{"formula": "fluorite-type SiO₂", "sg": "Fm3̄m", "xc": "LDA", "volume per atom [Å3/atom]": 8, "experiment": "SiO2 (P3221): volume 12.54 Å³/atom (diffraction)"}
{"formula": "Ga5Al2SbAs6", "sg": "R3m", "case": "at 4 GPa", "xc": "GFN1-xTB (tight binding)", "volume per atom [Å3/atom]": 23}